orthorhombic BeO in Pnnm; DFT (r2SCAN); shear modulus μ: 159 GPa; Young's modulus E: 384 GPa; vs expt.: BeO (P63mc): Young's modulus 345 GPa (ceramic, 99.5% pure); BeO (bromellite, P63mc): shear modulus 162 GPa (isotropic average)
rhombohedral ErTmN2 in R-3m; hybrid DFT (HSE06) (remark: 4f levels left out); calculated energy gap: 1.0 eV
tetragonal MgCo6P4 in I4/mmm; DFT (r2SCAN); net spin moment: 0.0 Bohr magnetons per atom
tetragonal CaYMoO4 in P4_122; r2SCAN+U; volume per atom: 15 A^3/atom
Ba2H3PO4(HPO3)2 in P1, no spin; DFT (r2SCAN); E_f: -2.1 eV per atom
calcite-type VBO3, transition: Curie; r2SCAN+U fit to orders; θ_CW (fit to energies of magnetic configurations): 79 K; spin-wave bandwidth (total-energy mapping method): 43 meV; spin wave stiffness coefficient from exchange constants fitted to spin configurations: 43 meV Å²
orthorhombic NaCuZrS3 in Cmcm; hybrid DFT (HSE06); net spin moment: 0.0 Bohr magnetons per atom
orthorhombic HgSbI in Imma; hybrid DFT (HSE06); calculated energy gap: 0.1 eV
monoclinic HfTiNi2Si2 in P2_1/m; DFT (PBE); net spin moment: 0.0 Bohr magnetons per atom
orthorhombic PbVO3 in Pnma; r2SCAN+U; net spin moment: 0.0 Bohr magnetons per atom
monoclinic CsMn3O6 in Cm; r2SCAN+U; calculated E_g (direct): 1.38 eV
cubic Ba2Pd4H in F-43m; DFT (r2SCAN); volume per atom: 19 A^3/atom
triclinic Rb3NaPbO4 in P-1; DFT (r2SCAN) (remark: the crystal is unstable); O2 release energy: 3.22 eV per molecule
monoclinic YSbO2S in P2_1/m; DFT (PBE); E_f: -2.1 eV per atom
triclinic AgFe3Se5 in P1; DFT (r2SCAN); calculated energy gap: 0.7 eV
FeTi2VO7 in P-1; r2SCAN+U (remark: the magnetic order is undecided); net spin moment: 0.0 Bohr magnetons per atom
monoclinic Pb5O4S in P2_1/m; r2SCAN+rVV10; proportion of oxygen p states at the valence band edge: 47 %
tetragonal Rb2VCl4F in P4/mmm; r2SCAN+U; volumetric mass density: 2.80 g/cm3; energy above the convex hull of competing phases: -19 meV atom⁻¹
rhombohedral Li2TiV3O8 in R-3m; DFT (r2SCAN); E_f: -2.8 eV per atom
cubic FeCoNiSi in F-43m; DFT (r2SCAN); net spin moment: 0.0 Bohr magnetons per atom
cubic Li2WO4 in Fd-3m; DFT (r2SCAN); bulk modulus of elasticity: 73 GPa; shear modulus μ: 39 GPa; Young's modulus E: 99 GPa
rhombohedral Tl2Hf(BO3)2 in R-3m; r2SCAN+rVV10; B_0: 69 GPa
monoclinic LuFe2O4 in Pm; r2SCAN+U+V; average U value from linear response theory with r²SCAN: 5.84 eV; mean linear-response V (metal–ligand, r2SCAN): 0.71 eV
triclinic Cs2Tl4SbF9 in P1; an optimally tuned hybrid (PBE-based); tuned short-range exact-exchange admixture: 55.0 %; second central moment of the Wannier function used in the tuning procedure: 2.37 Å²
orthorhombic Ca3Rh8B6 in Fmmm; DFT (PBE); E_f: -0.6 eV per atom
triclinic La4Fe3O12 in P-1; r2SCAN+U; maximum magnetic moment on an individual atom: 3.56 Bohr magnetons; saturation magnetisation μ_0M_s: 0.59 T; FM stabilisation energy against the most favourable competing order: 3 meV per magnetic atom
rhombohedral Li3MoCl6 in R3m; r2SCAN+D4; volumetric mass density: 2.48 g/cm3; energy above the convex hull of competing phases: 62 meV atom⁻¹
cubic Rb2MgHgF6 in Fm-3m; DFT (r2SCAN); volume per atom: 16 A^3/atom
Li5Ga2 in C2/m; the RPA on formation and cohesion (on PBEsol's orbitals); RPA cohesive energy: 2.06 eV per atom; ACFDT-RPA formation energy: -0.26 eV per atom
tetragonal Rb2AgTaS4 in I-4; HSEsol; volume per atom: 29 A^3/atom; vs expt.: Rb2AgTaS4 (Fddd): volume 29.64 Å³/atom (diffraction)
hexagonal V2P in P-62m; DFT (r2SCAN); shear modulus μ: 108 GPa; Young's modulus E: 279 GPa
layered perovskite Li2SrTa2O7 in Cmcm; DFT (r2SCAN); volume per atom: 12 A^3/atom; vs expt.: Li2SrTa2O7 (I4/mmm): volume 11.83 Å³/atom (diffraction)